DFT results

rev-vdW-DF2 gives GeSi3 (space group P-4m2) (shear strain of +1.5% between the [110] and [001] directions) a theoretical smallest direct gap of 0.585 eV. GGA-PBEsol predicts that Nb has a bulk modulus of 184 GPa. When it is measured, the bulk modulus is 169 GPa (bcc). GGA-PBEsol gives Nb3Ir (space group Pm-3n) a density of states within about 0.2 eV of the Fermi level of 0.683 states/eV per atom, a shear modulus (Hill average) of 109.2 GPa, a Young's modulus (Hill average) of 284.5 GPa, an elastic constant C11 of 456.0 GPa, an elastic constant C12 of 133.2 GPa and an elastic constant C44 of 83.63 GPa. GGA-PBEsol predicts that MgZnO2 (space group R3m) (+1.5% biaxial strain in the (0001) plane) has a shear modulus (Hill average) of 43.60 GPa, a Young's modulus (Hill average) of 116.9 GPa, an elastic constant C11 of 204.8 GPa, an elastic constant C12 of 93.53 GPa and an elastic constant C13 of 75.17 GPa. PBE0@PBE gives rocksalt SrTe (under biaxial strain of +1.2% in the (110) plane) a theoretical smallest direct gap of 3.870 eV. In the lab, unstrained SrTe (Fm-3m) shows a smallest direct gap of 3.6 eV (optical spectroscopy). GGA-PBE gives YB2 (space group I4/mmm) a volume of 15.6 Å³/atom. Experimentally, YB2 (P6/mmm) has a volume of 11.98 Å³/atom (diffraction). GGA-PBEsol predicts that Ti2AlC MAX phase (space group P63/mmc) has a resistivity from phonons at 300 K (in the basal plane) of 8.473 μΩ cm, a resistivity from phonons at 300 K (along c) of 33.36 μΩ cm, an electron-phonon coupling constant λ of 0.153 and an electrons' mean free path at 300 K of 15.83 nm. In the lab, it shows a resistivity of 22.6 μΩ cm (298 K, electrical conductivity) and a resistivity of 23 μΩ cm (300 K). PET-OMAD-S (machine-learned potential) predicts that CaCN2 (space group R-3m) (under biaxial strain of +1.6% in the (0001) plane) has a volume of 14.6 Å³/atom. As measured, unstrained CaCN2 (R-3m) has a volume of 14.54 Å³/atom (diffraction).